First-principles data

B2Al3P2As3 (Imm2) by PET-MAD-S 1.6 (machine-learned potential) -> atomic volume 18.1 Å^3/atom
NaLiSb2Se4 (Pmm2, #25), ε_[001] = -1%, uniaxial by GGA-PBE -> calculated minimum vertical band gap 0.310 eV
HfSiO4 (I41/amd) by GGA-PBEsol (remark: without LO-TO splitting) -> highest phonon wavenumber at q = 0 (without LO–TO splitting) 1017 cm⁻¹; vs experiment: highest zone-centre phonon = 1022 cm⁻¹ (powder, Raman spectroscopy)
Fe2PtPdNi4 (Pmmm, #47) by LDA -> near-Fermi-level density of states (DOS, window half-width ≈ 0.2 eV) 0.949 states/eV per atom, spin polarisation of the electronic states near the Fermi level -61.23 %, largest single-site spin moment (m_max) 2.872 Bohr magnetons
NbO2 (niobium dioxide) (P63/mmc, #194) by PBE+D3(BJ) -> atomic volume 12.3 Å^3/atom; vs experiment: NbO2 (I41/a): volume = 11.59 Å³/atom (diffraction)
ScInN2 (P4/mmm), +1% uniaxial strain along [001] by GGA-PBE -> atomic volume 12.5 Å^3/atom
thortveitite-type indium disilicate by r2SCAN+D4 -> calculated minimum vertical band gap 3.569 eV
ZrNb3C4 (R-3m, #166) by GGA-PBE -> near-Fermi-level density of states (DOS, window half-width ≈ 0.2 eV) 0.326 states/eV per atom
LiH (Fm-3m), +0.8% uniaxial strain along [111] by GW (G₀W₀@LDA) -> calculated minimum vertical band gap 4.635 eV
NaSbF4 (sodium tetrafluoroantimonate) (R-3m, #166) by rev-vdW-DF2 (remark: doubtful: it includes the strain energy of another functional's geometry) -> ΔHf -2.42 eV atom⁻¹
InGaSSe (P-6m2, #187), (0001) plane strained biaxially by -1.5% by HSE06@PBE -> calculated minimum vertical band gap 1.635 eV
WMoS2Se2 (P-6m2) by LDA -> hole effective mass (harmonic mean over directions) 0.751 m0
Mg2SnSiAs4 (I-4, #82) by GGA-PBEsol -> atomic volume 25.4 Å^3/atom
D022 vanadium trialuminide by r²SCAN -> Fermi velocity averaged over the Fermi surface 2.252 10⁵ m/s
Mg2ZnS3 (P-3m1, #164) by GGA-PBE -> wavenumber of the lowest-lying optical phonon at the Brillouin zone centre (negative if imaginary) 79.30 cm⁻¹, average ε∞ 6.467, polarization-averaged long-wavelength refractive index 2.543, ne − no -0.041
Pb2HfTiO6 (Pmm2) by GGA-PBEsol -> ΔHf -2.51 eV atom⁻¹